Simulation summary

* rhombohedral Cu2NiTi3S8 (R-3m), +0.8% biaxial strain parallel to (0001): CHGNet 0.3.0 (machine-learned potential) V/N 17.6 Å3/atom
* monoclinic SMoO6 (P21/m): DFT-PBEsol V/N 12.8 Å3/atom; vs measured: SMoO6 (C2/c): volume = 14.08 Å³/atom (153 K, diffraction)
* hexagonal MgHfHg6 (P-6m2): DFT-r2SCAN V/N 21.5 Å3/atom
* trigonal TiSiC2 (P3m1), under an applied pressure of 6 GPa: DFT-PBE V/N 11.5 Å3/atom
* orthorhombic BaCaSn2O6 (Imm2): MACE-MPA-0 (machine-learned potential) V/N 13.9 Å3/atom
* orthorhombic SrGa2Zn2 (Imm2): PET-MAD-S 1.6 (machine-learned potential) V/N 20.1 Å3/atom
* orthorhombic ordered Ge0.4Si0.6 (Imm2): Tersoff (force field) V/N 21.0 Å3/atom
* InGa3Se2S2 (P3m1), +2% biaxial strain in the (0001) plane: PET-OMat-S+D3(BJ) (machine-learned potential) V/N 24.9 Å3/atom
* trigonal LaLuO3 (P3m1), +1% strain applied along the [0001] axis: DFT-r2SCAN V/N 14.7 Å3/atom
* trigonal HfWS3Se (P3m1): PBE+D3(BJ) V/N 19.9 Å3/atom
* tetragonal PdZnAl4 (I422), -1.2% biaxial strain parallel to (100): DFT-PBE V/N 16.1 Å3/atom
* trigonal Sn2GeSe6 (P-31m), +2.4% biaxial strain parallel to (0001): DFT (LDA) V/N 23.6 Å3/atom
* ZrNbWC3 (P3m1): DFT-r2SCAN V/N 11.5 Å3/atom
* cubic SbTe (Fm-3m), NaCl-type starting structure: PBE+D3(BJ) V/N 30.3 Å3/atom
* B2 RuGa: DFT-PBE V/N 13.9 Å3/atom; vs measured: volume = 13.64 Å³/atom (diffraction)
* trigonal TiSnS4 (P3m1), -0.75% strain applied along the [11-20] axis: PBE+D3(BJ) V/N 20.6 Å3/atom